Computed values

compound, symmetry, case, functional, calculated Eg (direct) [eV], experimental value
alumina (Al2O3), "P2_1/c, No. 14", -, r²SCAN+D3(BJ)-ATM, 5.236, Al2O3 (R-3c): band gap = 8.8 eV
IrAsTe, "P2_1/c, No. 14", "(010)-oriented surface, film thickness 12.3 Å", GW (G₀W₀@r²SCAN), 0.608, -
Li3Ba2NbN4, "C2/c, No. 15", "(001)-oriented surface, film thickness 9.6 Å", HISS+SOC, 2.662, -
KGeF3, -, "slab model of the (100) surface, film thickness ~14 Å, plane indexed on the ordered lattice, Rb replacing the outermost K atoms", hybrid DFT (HSE06), 4.511, -